Calculated properties

Crystal; Symmetry; System; Method; Remark; Result; experimental value
trigonal MgHg2ZnTe4; No. 156; -; GW (G₀W₀@r2SCAN); -; calculated band gap 0.84 eV; -
monoclinic Sc2InGa3N6; No. 6; -; r²SCAN; -; calculated band gap 0.94 eV; -
orthorhombic Zn2SiO4; No. 55; -; rigid-ion Morse (force field); -; "shear modulus (Hill average) 92.56 GPa; Young's modulus (Hill average) 240.8 GPa; Poisson's ratio (Hill average) 0.301; longitudinal speed of sound in a polycrystal 7.509 km/s; transverse speed of sound in a polycrystal 4.007 km/s; elastic Debye temperature 636.7 K"; Zn2SiO4 (willemite, R-3): Debye temperature 815 K (298 K, calorimetric, effective value from heat capacity at room temperature)
cubic IrAsSe; No. 198; -; N12; -; volume 17.3 Å³/atom; -
monoclinic HfTaPd10; No. 12; -; TM; -; density of states within about 0.4 eV of the Fermi level 0.524 states/eV per atom; -
trigonal Sc3HfGa2C2; No. 156; -; r²SCAN; -; formation energy -0.73 eV/atom; -
macedonite (PbTiO3); -; +0.75% shear strain between [001] and [100]; r²SCAN; -; "energy relative to the unstrained cell 0.120 meV/atom; shear stress 0.385 GPa"; -
cubic Hf3InN; No. 221; on the lattice of Ti3InN; r²SCAN; -; "mean distance to the nearest neighbour 2.264 Å; mean distance from the Hf site to its 2 nearest neighbours 2.091 Å"; -
trigonal ScGaAl2N4; No. 156; +1% uniaxial strain along [0001]; r²SCAN; without LO-TO splitting; highest zone-center phonon 779 cm-1; -
tetragonal HfZr2TiO8; No. 111; -1% biaxial strain in the (100) plane; r²SCAN; -; volume 10.7 Å³/atom; -
rhombohedral Ga5AlP2As4; No. 146; +1.2% uniaxial strain along [1-100]; r²SCAN; -; volume 22.1 Å³/atom; -
Y3Ir2Pd; P4/mmm; -; r2SCAN+D3(BJ)-ATM; doubtful; density of states within about 0.2 eV of the Fermi level 0.448 states/eV per atom; -
trigonal InGa5P6; No. 156; -; PBEsol; doubtful; "mean electronic relative permittivity 10.54; long-wavelength refractive index (mean over directions) 3.246"; -
trigonal Ba3HfSn2O9; No. 164; -; HSE06+BSE; -; refractive index at 589 nm with excitons 2.149; -
AlB2-type TaB2; No. 191; -1% uniaxial strain along [11-20]; r²SCAN; -; volume 9.1 Å³/atom; unstrained TaB2 (P6/mmm): volume 8.81 Å³/atom (diffraction)
monoclinic Zr6ScGa2N3; No. 12; -; optB86b-vdW; doubtful: it includes the strain energy of another functional's geometry; formation energy -1.12 eV/atom; -
Ba2TlVO6; Fm-3m; -; PBEsol; -; "mean electronic relative permittivity 7.011; long-wavelength refractive index (mean over directions) 2.648; birefringence (extraordinary less ordinary index) 0.000"; -
NbCo2Ti; Fm-3m; -; PBEsol+DMFT; -; "largest lasting moment of a d shell in the paramagnet 0.722 μB; largest instantaneous moment of a d shell 1.771 μB; mass enhancement of the quasiparticles 2.057"; -
trigonal Sn4Si3C; No. 156; +1.5% biaxial strain in the (0001) plane; r²SCAN; without LO-TO splitting; highest zone-center phonon 537 cm-1; -
orthorhombic CaCdZn3Se5; No. 44; -; optPBE-vdW; -; formation energy -0.88 eV/atom; -
TiNb2Mo3; Cmm2; +1.2% biaxial strain in the (100) plane; r²SCAN; -; "longest distance from Mo to its first shell of neighbours 3.255 Å; strain normal to the (100) plane -0.932 %"; -
L1₂-ordered Pt3Ag; -; +1.6% biaxial strain in the (001) plane; LDA; -; lowest optical phonon at the zone centre (negative if imaginary) 115.9 cm⁻¹; -
CdSnP2 chalcopyrite; -; -; PBEsol+SOC; -; calculated smallest direct gap 0.285 eV; band gap 1.17 eV (chalcopyrite, direct, lowest interband transition A)
MoPt4; I4/m; -1% biaxial strain in the (001) plane; PBEsol+DMFT; -; "largest lasting moment of a d shell in the paramagnet 0.118 μB; largest instantaneous moment of a d shell 1.798 μB; mass enhancement of the quasiparticles 1.037"; -
Cd4MgSe5; R-3m; on the lattice of Ca4MgSe5; HSE06; -; "mean distance to the nearest neighbour 2.916 Å; mean distance from the Cd site to its 6 nearest neighbours 2.936 Å"; -
rhombohedral PdRuF6; No. 148; -0.5% biaxial strain in the (0001) plane; HSE06; -; largest spin moment on one atom 1.720 μB; -
trigonal RaBi2O6; No. 162; -; PBEsol; -; "hole mass (harmonic mean over directions) 1.879 m_e; shear modulus (Hill average) 29.61 GPa; Young's modulus (Hill average) 78.22 GPa; elastic constant C11 148.1 GPa; elastic constant C12 80.49 GPa"; -
tetragonal In2GaAl2P5; No. 119; -; PBEsol; -; calculated smallest direct gap 1.402 eV; -
delafossite CuGaO2; R-3m; +0.5% biaxial strain in the (10-10) plane; PET-OMat-S+D3(BJ) (machine-learned potential); -; lowest optical phonon at the zone centre (negative if imaginary) 123.7 cm⁻¹; -
hexagonal CaRh3GaGe; No. 187; -; r²SCAN; -; formation energy -0.74 eV/atom; -
MgY2Ag; Fm-3m; -; PBEsol; -; elastic Debye temperature 245.8 K; -
MgY3GaSi; I4/mmm; -; r2SCAN+D3(BJ)-ATM; -; volume 23.4 Å³/atom; -